1. MnIn2SnO6 in R3, no. 146: r2SCAN+U average volume per atom 12.4 Å³/atom
2. TaFeNi in Imma, no. 74: DFT (r2SCAN) average volume per atom 13.0 Å³/atom
3. AcAu2In2 in I4/mmm, no. 139: DFT (r2SCAN) average volume per atom 25.0 Å³/atom
4. Cs2RuBr6 in Fm-3m: r2SCAN+rVV10 average volume per atom 32.8 Å³/atom
5. Mg6PtIn3 in Pnnm: DFT (r2SCAN) average volume per atom 22.0 Å³/atom
6. La4ThP5 in I4/m, no. 87: r2SCAN+rVV10 average volume per atom 27.0 Å³/atom
7. ScMg3Pd2 in Fd-3m, no. 227: DFT (r2SCAN) average volume per atom 19.0 Å³/atom
8. (H3O)ClO4 in P2_1/c, no. 14: r2SCAN+rVV10 average volume per atom 9.8 Å³/atom
9. Ti2AuAl in P4/mmm: DFT (r2SCAN) average volume per atom 16.6 Å³/atom
10. Li2MnSiS4 in Pna2_1, no. 33: DFT (r2SCAN) average volume per atom 20.1 Å³/atom
11. Na2CoSe2 in Ibam, no. 72: DFT (r2SCAN) average volume per atom 22.9 Å³/atom
12. Na2Ca3Al2F14 in I213: DFT (r2SCAN) average volume per atom 12.6 Å³/atom; vs expt.: volume = 12.85 Å³/atom (diffraction)
13. potassium tetrachlorostannate(II) in Cmmm, no. 65: r2SCAN+rVV10 average volume per atom 33.9 Å³/atom
14. CsLiAg2Br4 in I222, no. 23: r2SCAN+rVV10 average volume per atom 30.6 Å³/atom
15. LiHgVO4 in P-42_1m, no. 113: r2SCAN+rVV10 average volume per atom 13.5 Å³/atom
16. Hf4Zn in I4/mmm, no. 139: DFT (r2SCAN) average volume per atom 20.8 Å³/atom
17. MnAuInTe3 in Pnma, no. 62: r2SCAN+rVV10 average volume per atom 27.0 Å³/atom
18. Rh2CuZn6 in C2/m, no. 12: DFT (r2SCAN) average volume per atom 13.4 Å³/atom
19. Ba5Ag2Zn in I4/mcm: DFT (r2SCAN) average volume per atom 41.5 Å³/atom
20. ScMgPt2Al2 in P-3m1: DFT (r2SCAN) average volume per atom 16.6 Å³/atom
21. KLiThS3 in Cmcm, no. 63: r2SCAN+rVV10 average volume per atom 25.2 Å³/atom
22. LuPd2Ge in Pnma, no. 62: DFT (r2SCAN) average volume per atom 17.6 Å³/atom
23. Hf6CrSb2 in P-62m: DFT (r2SCAN) average volume per atom 21.0 Å³/atom
24. C8H4ClNO2 in Pna2_1, no. 33: r2SCAN+rVV10 average volume per atom 10.6 Å³/atom